DFT results

* TaBiSb2O10 (Pm): MACE-MPA-0 (machine-learned potential) lowest q = 0 optical phonon frequency ν_opt (minus sign if imaginary) -104.6 1/cm
* ordered In0.5Al0.5N (P3m1, No. 156): r²SCAN+D4 calculated band gap 1.09 eV [expt.: In0.5Al0.5N (alloy, wurtzite, P63mc): optical gap = 2.56 eV (film, sputtered on sapphire, degenerate n-type 10^20-10^21 cm-3, Burstein-Moss shifted)]
* CuAl2-type AuPb2: WC DOS within ~0.2 eV of EF 0.391 states/eV per atom
* indium gallium aluminum oxide (In2GaAlO4) (P-31m, No. 162), -0.5% biaxial strain in the (0001) plane: DFT-PBE average volume per atom 12.6 Å3/atom
* Mg2GeSiO6 (R3), +1% biaxial strain in the (0001) plane: DFT-PBEsol strain-induced change in total energy 2.785 meV/atom, half-trace of the in-plane stress tensor (compression negative) 4.791 GPa
* hafnium cobalt silicide (HfCoSi) (F-43m, No. 216), -2.25% biaxial strain in the (110) plane: DFT-PBE magnetic moment 0.21 μB per atom
* BaTaO3 (Pm-3m), -1.5% biaxial strain in the (111) plane: DFT-PBE (remark: doubtful) DOS within ~0.2 eV of EF 0.238 states/eV per atom
* MnSi (manganese silicide) (F-43m, No. 216): MACE-MPA-0 (machine-learned potential) average volume per atom 18.8 Å3/atom [expt.: MnSi (P213): volume = 11.82 Å³/atom (diffraction)]
* rhombohedral barium metatitanate (R3m, No. 160), at 4 GPa: PET-MAD-S 1.6 (machine-learned potential) enthalpy difference with respect to the Pm-3m structure -3.49 meV/atom
* rock-salt columbium carbide: DFT (LDA) average volume per atom 10.9 Å3/atom [expt.: volume = 11.16 Å³/atom (diffraction)]
* magnesium yttrium gallium oxide (MgYGaO4) (I4mm, No. 107): DFT-PBE (remark: doubtful) c-axis length 11.72 angstrom
* calcium zirconium tin oxide (Ca3ZrSn2O9) (Cmmm, No. 65): DFT (r2SCAN) (remark: doubtful) harmonic average of the effective mass of holes over crystal directions 1.206 m_e